Calculated properties

[M06-SX] hexagonal Ni2In (#194): calculated band gap = 0.00 eV
[hybrid DFT (HSE06)] W3As4 (tungsten arsenide) (#139), constrained to the W3Si4 lattice: calculated band gap = 0.00 eV
[DFT-LDA] Ag3In intermetallic (#139), uniaxial strain ε = -0.8% along [001]: calculated band gap = 0.00 eV
[hybrid DFT (HSE06)] β-PdCu: calculated band gap = 0.00 eV; vs lab value: band gap = 0 eV (metallic, no gap)
[vdW-DF2] AgCuF6 (silver copper fluoride) (#149): calculated band gap = 0.00 eV
[MS-PBEl] TiMo2S6 (titanium molybdenum sulfide) (#8) (remark: doubtful: the gap is so narrow that the bands may be crossed or inverted): calculated band gap = 0.05 eV
[TPSS] trirutile ZnTa2O6: calculated band gap = 2.99 eV; vs lab value: ZnTa2O6 (Pbcn): band gap = 4.36 eV
[HSE06+D3(BJ)] Sb3Se4 (R-3m), -3.6% uniaxial strain along [11-20]: calculated band gap = 0.00 eV
[DFT (PBEsol)] La4N2O3 (#12), +1.6% (001) biaxial strain: calculated band gap = 1.60 eV
[HSE12] Lu2C2N4O (#15), ε_biax = -1.5% in the (001) plane, all other strains zero: calculated band gap = 5.31 eV
[hybrid DFT (HSE06)] Sr2IrRhZn4 intermetallic (#38), constrained to the Ca2IrRhZn4 lattice: calculated band gap = 0.00 eV
[DFT (PBEsol)] TaNb6WC4 (tantalum niobium tungsten carbide) (#156), under 2 GPa pressure: calculated band gap = 0.00 eV